Computed values

Within LDA, FeCoNi2 in Cm (+3% (001) biaxial strain) is found to have a cell length a of 8.289 Å, a b-axis lattice constant of 2.487 Å, a c-axis lattice parameter of 4.170 Å, a theoretical density of 9.166 g/cc, a mean nearest-neighbor separation of 2.419 Å and a minimum first-shell distance around Fe of 2.425 Å.
CaIn2Se4 in Aem2 was studied in PBEsol, where its theoretical density equals 4.980 g/cc, its mean nearest-neighbor separation equals 2.632 Å, its cell length a equals 10.24 Å, its b-axis lattice constant equals 8.561 Å, its c-axis lattice parameter equals 8.909 Å and its average Ca-site bond length (4 nearest neighbors) equals 2.938 Å.
When YNbO4 (monoclinic fergusonite, C2/c) is measured, the band gap is 4.56 eV (powder, 300 K, diffuse reflectance). yttrium niobate (YNbO4) in P2/c (input structure in space group P2/c) was studied in PBEsol, where its calculated bandgap equals 3.38 eV.
Ca3ZnO4 in R-3m was studied in LDA, where its compression modulus equals 139 GPa.